Computed values

HSE06 run on Ga7As6P (space group I-4m2) finished: computed energy gap = 1.53 eV
HSE06+D3 run on ordered BBr0.5I2.5 (space group Pm) finished: computed energy gap = 3.71 eV
LDA run on periclase (magnesia), (110) biaxial strain, ε∥ = +3.6%, ε⊥ = 0 finished: computed energy gap = 4.21 eV; vs experiment: unstrained MgO (rocksalt, Fm-3m): band gap = 7.77 eV (300 K)
HSEsol run on aluminium diboride (space group P6/mmm) finished: computed energy gap = 0.00 eV
r2SCAN50 run on B1 zinc(II) oxide, ε_[001] = +0.5%, uniaxial finished: computed energy gap = 6.62 eV; vs experiment: unstrained ZnO (P63mc): band gap = 3.4 eV
HSEsol run on chromium diselenide (space group Cmcm) (remark: doubtful: a missing or small moment may come from starting with too little spin, or none) finished: computed energy gap = 0.88 eV; vs experiment: CrSe2 (1H (trigonal prismatic) monolayer, P63/mmc): band gap = 0.75 eV (monolayer, film, nanostructure, scanning tunneling spectroscopy)
r²SCAN run on Nb2W2CN3 (space group Pmm2), on the lattice of V2W2CN3 finished: computed energy gap = 0.00 eV
TM run on SrSc2In3 (space group P4/mmm) finished: computed energy gap = 0.00 eV
r²SCAN run on double perovskite Ba2ScNbO6 finished: computed energy gap = 3.22 eV
PBEsol run on FeSi2 (space group P42/mnm), on the lattice of FeGe2 finished: computed energy gap = 0.18 eV; vs experiment: unstrained FeSi2 (beta (orthorhombic), Cmce): band gap = 0.81 eV (single crystal, 4 K, optical transmission)
PBEsol+SOC run on Rh2CuV (space group Fm-3m), constrained to the Rh2CuPb lattice finished: computed energy gap = 0.00 eV
WC run on beryllia (space group I4/m) finished: computed energy gap = 6.39 eV; vs experiment: BeO (wurtzite, P63mc): band gap = 10.6 eV
GW (G₀W₀@r2SCAN) run on SrSnN2O8 (space group C2/m) finished: computed energy gap = 5.42 eV
OFR2 run on hafnium diantimonide (space group P4/nmm) finished: computed energy gap = 0.00 eV
DD-RSH-CAM run on silicon(IV) sulfide (space group Ibam), P = 6 GPa finished: computed energy gap = 3.85 eV
HSE06 run on Ca2N2F (space group C2/c), (001) in-plane biaxial strain of -1% finished: computed energy gap = 0.00 eV
SOGGA11-X run on ordered Cd0.75Hg0.25S0.25Te0.75 (space group P3m1), under uniaxial strain of -1.5% in the [11-20] direction, other dimensions fixed finished: computed energy gap = 2.10 eV
HSE06 run on InAl2NAs2 (space group Immm) finished: computed energy gap = 0.00 eV
HSE06 run on Al2Y (space group I4/mmm) finished: computed energy gap = 0.00 eV; vs experiment: Al2Y (Fd-3m): band gap = 0 eV (a metal, no gap)
HISS run on ordered Sr0.2Ca0.8O (space group C2/m), (001) biaxial strain, ε∥ = +1.6%, ε⊥ = 0 finished: computed energy gap = 5.95 eV
HSE06 run on 3C-elemental silver, ε_[110] = -2%, uniaxial finished: computed energy gap = 0.00 eV; vs experiment: unstrained Ag (Fm-3m): band gap = 0 eV (a metal, no gap)
HSE06 run on Ga6PAs5 (space group P-4m2), constrained to the Al6PAs5 lattice finished: computed energy gap = 1.53 eV
M08-HX run on ordered CdS0.4Se0.6 (space group R3m) finished: computed energy gap = 3.80 eV
HSE06 run on AlB2PAs2 (space group Imm2), ε_[010] = +1%, uniaxial finished: computed energy gap = 1.41 eV